AcSBr in R-3m was studied in DFT (r2SCAN), where its E_form equals -2.48 eV per atom. farringtonite (Mg3(PO4)2) was studied in DFT (r2SCAN), where its bulk modulus B equals 82 GPa. Measurements on Mg3(PO4)2 (P21/c) find a bulk modulus of 81.6 GPa (chopinite (Mg-sarcopside), Mg3(PO4)2-II, powder, 300 K, synchrotron energy-dispersive XRD). Y16Bi16H in P-4m2 (spin polarization neglected) was studied in DFT (r2SCAN), where its E_form equals -1.06 eV per atom. Nb3Fe3Al2 in C2/c was studied in DFT (r2SCAN), where its bulk modulus B equals 158 GPa. Within an estimate of Ce³⁺'s light (r²SCAN+U ΔSCF and a learned potential's force constants), LaOBr in P4/nmm is found to have an estimated ΔE_Stokes(Ce³⁺) of 0.53 eV and an est. emission FWHM per band (Ce³⁺ doublet, 300 K) of 287 meV. KBaPd6 in P-6m2 was studied in DFT (r2SCAN), where its bulk modulus B equals 88 GPa. Ta2CCl in R-3m was studied in DFT (r2SCAN), where its total magnetic moment per atom equals 0.00 μ_B/atom. Within DFT (r2SCAN), the (131) surface of LaIr2InN in Cmcm is found to have a surface formation energy of 1.11 J m-2. Within DFT (r2SCAN), Os4GeSi3 in R3 is found to have an E_form of -0.24 eV per atom. Within DFT (r2SCAN), a H interstitial (H_i) in Pt2B in Pnnm is found to have a H binding energy (one added atom) of -0.43 eV, a partial atomic volume of a single added H atom of 3.0 Å³ and a ΔM_tot of the cell on adding one H atom of 0.00 μ_B. Within band alignment in G0W0 (on r²SCAN's bands), the (121) surface of KBa2AsO in Pnma (remark: about 0.3 eV less on a face of like energy) is found to have a G0W0 ionization potential of 2.73 eV and an EA (G0W0) of 0.89 eV. Within DFT (r2SCAN), Co4SiP3 in Pm is found to have a ρ_calc of 6.57 g/cm³, a formation energy ΔE_cp relative to the most competing phases of -5 meV/atom, a cohesive energy E_c of 4.73 eV per atom and a N(E_F) of 0.31 per eV per atom.